HISS predicts that ordered Cd0.4Hg0.6Te [R3m] has a calculated bandgap energy of 0.74 eV.

Experiment gives unstrained Ba3V2O8 (R-3m) an optical gap of 3.57 eV (powder, diffuse reflectance edge). HSE06 hybrid DFT gives Ba3V2O8 [R-3m] (+0.75% uniaxial strain along [1-100]) a calculated bandgap energy of 5.37 eV.